crystal; space group; case; method; volume per atom [Å³ per atom]; measured
monoclinic HgCdZn3SeTe4; Pm; under uniaxial strain of -1.5% in the [010] direction; r2SCAN meta-GGA; 30; -
orthorhombic HfSe3; Cmcm; +0.5% isotropic strain within the (010) plane; r2SCAN+D3(BJ); 24; -
rock-salt SnSb; -; -; vdW-DF-C09; 29; volume = 28.79 Å³/atom (diffraction)
tetragonal PI5; P4/nmm; pressurized to 2 GPa; rev-vdW-DF2; 35; -